1. 1T-NiTe2 [P-3m1]: DFT (r2SCAN) calculated band gap 0.00 eV; vs experiment: band gap = 0 eV (a metal, no gap)
2. α-lithium aluminum oxide [R-3m, No. 166]: GW (G₀W₀@r²SCAN) calculated band gap 10.12 eV
3. RbAs4O6I [P6/mmm, No. 191]: DD-RSH-CAM with spin-orbit coupling calculated band gap 4.47 eV
4. danburite (CaSi2B2O8): DD-r²SCANH calculated band gap 9.90 eV
5. Mg3AlP3 (magnesium aluminum phosphide) [P2_1/c, No. 14]: hybrid DFT (HSE06) calculated band gap 2.78 eV
6. matlockite-type yttrium oxychloride: hybrid DFT (HSE06) calculated band gap 6.49 eV
7. SrNiGe (strontium nickel germanide) [Pnma, No. 62]: DFT (r2SCAN) calculated band gap 0.00 eV
8. Al3AsTe3 [Cm, No. 8]: HSE06+D3 calculated band gap 1.18 eV
9. Li3AlSe3 [P1]: hybrid DFT (HSE06) calculated band gap 3.60 eV
10. ordered Ni3SnGe0.5Si0.5 [P-6m2, No. 187]: DFT (r2SCAN) calculated band gap 0.00 eV
11. Li11Rh7Pt4Ga22 [C2/m]: DFT (r2SCAN) calculated band gap 0.00 eV
12. WGa4 [Im-3m]: DFT (r2SCAN) calculated band gap 0.00 eV
13. Ag3Bi5Br12 (silver bismuth bromide) [R3, No. 146]: hybrid DFT (HSE06) calculated band gap 2.26 eV
14. LaRh2P2 (lanthanum rhodium phosphide) [P4/nmm, No. 129]: DFT (r2SCAN) calculated band gap 0.00 eV
15. NiPdO4 (nickel palladium oxide) [P2_1/c, No. 14]: hybrid DFT (HSE06) calculated band gap 0.63 eV
16. BiCuTe2 (bismuth copper telluride) [P6_3mc, No. 186]: r²SCAN+rVV10 calculated band gap 0.71 eV
17. Ti4As5 (titanium arsenide) [P-3m1, No. 164]: DFT (r2SCAN) calculated band gap 0.00 eV
18. Zr-Ir compound Zr2Ir [I4/mmm, No. 139]: DFT (PBE) calculated band gap 0.00 eV; vs experiment: Zr2Ir (I4/mcm): band gap = 0 eV (a metal, no gap)
19. elpasolite Cs2LiYCl6 [Fm-3m]: hybrid DFT (HSE06) calculated band gap 6.33 eV; vs experiment: band gap = 7.5 eV (estimate from optical spectroscopy)
20. CsLiO (cesium lithium oxide) [P4/nmm, No. 129]: HSE06+D3 calculated band gap 4.00 eV
21. SbOF3 [Cmc21]: HSE06+D3 calculated band gap 4.58 eV
22. SnGeS2 [Cmc21]: hybrid DFT (HSE06) calculated band gap 1.15 eV
23. CeRuGe (cerium ruthenium germanide) [P4/nmm, No. 129]: DFT (r2SCAN) calculated band gap 0.00 eV
24. La2GeI2 [R-3m, No. 166]: hybrid DFT (HSE06) calculated band gap 0.71 eV
25. Al2TeS2 [I41md]: hybrid DFT (HSE06) calculated band gap 3.51 eV
26. Ba3In2O5Cl2 [I4/mmm]: hybrid DFT (HSE06) calculated band gap 3.01 eV
27. GaLiP2S6 [P312, No. 149]: optB86b-vdW calculated band gap 1.44 eV
28. Ge9As [P3m1, No. 156]: DFT (PBEsol) calculated band gap 0.00 eV
29. sodium hydroxide [P2_1, No. 4]: hybrid DFT (HSE06) calculated band gap 5.71 eV
30. Mg4PCl5 [C2/m, No. 12]: DD-r²SCANH calculated band gap 4.11 eV
31. thallium cadmium chloride [Pnma, No. 62]: DD-r²SCANH with spin-orbit coupling calculated band gap 4.70 eV
32. PbHfO3 [R3c], start: r²SCAN: GW (G₀W₀@r²SCAN) calculated band gap 4.49 eV; vs experiment: PbHfO3 (perovskite, Pbam): band gap = 3.4 eV (optical measurement)